Calculated properties

## GeSb$_2$Se$_2$Te$_2$ [#160], sheet, 1 monolayer
HSE03 results
remark: doubtful
ionization energy: 6.11 eV

## 2H-WS2 [P63/mmc], sheet, 4 layers
HSE06@PBE results
ionization energy: 5.36 eV
measured: WS2 (R3m): ionisation energy = 5.74 eV (film, 1 layer)

## ordered GaTe$_{0.5}$Se$_{0.5}$ [#186], sheet, 1 monolayer
HSE06@PBE results
remark: doubtful
ionization energy: 5.82 eV

## alpha-GaGeTe, sheet, 1 monolayer
r²SCAN+D3(BJ) results
ionization energy: 5.21 eV